Formula; Space group; System; Functional; Remark; Result; measured
CeZrPd2Sb2; C2/m; +3% uniaxial strain along [11-20], other dimensions held; DFT-PBEsol; -; "mean distance to the closest neighbouring atom 2.807 angstrom; shortest center-to-vertex distance in the Pd coordination polyhedron 2.693 angstrom; distance from Pd to its farthest first-shell neighbor 2.942 angstrom"; -
1T-PdSe₂; -; -; DFT-r2SCAN; without LO-TO splitting; highest phonon wavenumber at q = 0 (without LO–TO splitting) 231 cm⁻¹; PdSe2 (orthorhombic puckered pentagonal layered, Pbca): highest zone-centre phonon 271.5 cm⁻¹ (300 K, Raman)
AlIn₄N₅; Imm2, no. 44; under uniaxial strain of +2.4% in the [010] direction; SevenNet-l3i5 (machine-learned potential); -; lowest optical phonon frequency at Γ (imaginary shown as negative) 80.84 cm⁻¹; -
ScNb2Ru3; P4/mmm; -; DFT-PBEsol; without LO-TO splitting; highest phonon wavenumber at q = 0 (without LO–TO splitting) 278 cm⁻¹; -
HfBi₂CdO₆; R3, no. 146; -; DFT-PBEsol; -; ΔHf -1.88 eV atom⁻¹; -
SrMg2Sn2; I4/mmm; +2.4% uniaxial strain along [110]; DFT-PBEsol; -; average volume per atom 27.8 Å³/atom; -
Ca2TlIO6; R3; -; GAM; -; ΔHf -1.39 eV atom⁻¹; -
Hf₃MgAs₄; Pm3̄m, no. 221; -; MACE-MPA-0 (machine-learned potential); -; "Voigt–Reuss–Hill shear modulus 63.21 GPa; Hill-averaged Young's modulus 158.8 GPa; C11 251.8 GPa; C12 37.03 GPa; C44 43.67 GPa; νH 0.256"; -